Computed values

Experiment gives InSb (F-43m) at ambient pressure a volume of 34.12 Å³/atom (diffraction). Calculations on InSb (R-3m) (at 2 GPa) with r²SCAN yield a volume of 26.2 Å³/atom.

Calculations on Ga₂AlN₃ (Cc, no. 9) (-0.5% axial strain in the [100] direction) with GGA-PBEsol yield a longest distance from Ga to its first shell of neighbours of 1.954 Å and a mean transverse strain of 0.125 %.

Calculations on HfNiLi₂S₄ (P2/m, no. 10) (lattice parameters set to Li₂NiTiS₄ values) with GGA-PBEsol yield a mean distance to the nearest neighbour of 2.356 Å and a mean distance from the Hf site to its 6 nearest neighbours of 2.495 Å.

With PBE+D3(BJ), we obtain for HfZrTiSe6 (R3) (remark: doubtful) a density of states within about 0.2 eV of the Fermi level of 0.154 states/eV per atom.

With GGA-PBEsol, we obtain for In₃Au₂Sb (R3m, no. 160) ((0001) in-plane biaxial strain of +2%) a strain normal to the (0001) plane of -2.531 %.

Calculations on a free-standing 2D crystal of ZrS₂ (zirconium(IV) sulfide) with GGA-PBEsol yield a mean distance to the nearest neighbour of 2.548 Å, a height between the outermost atoms of 2.895 Å, a lattice constant a of 3.632 Å and a mean distance from the S site to its 3 nearest neighbours of 2.548 Å.

Calculations on Al₂NiRu (Cmmm, no. 65) (P4/mmm-ordered, unlike-pair fraction 67%) with TPSS yield a density of states within about 0.4 eV of the Fermi level of 0.257 states/eV per atom and an energy relative to the Cmmm order of -10.44 meV/atom.

With r²SCAN, we obtain for SiSn (Pm3̄m, no. 221) (remark: doubtful: it includes the strain energy of another functional's geometry) an energy relative to the Pm structure of 493.1 meV/atom.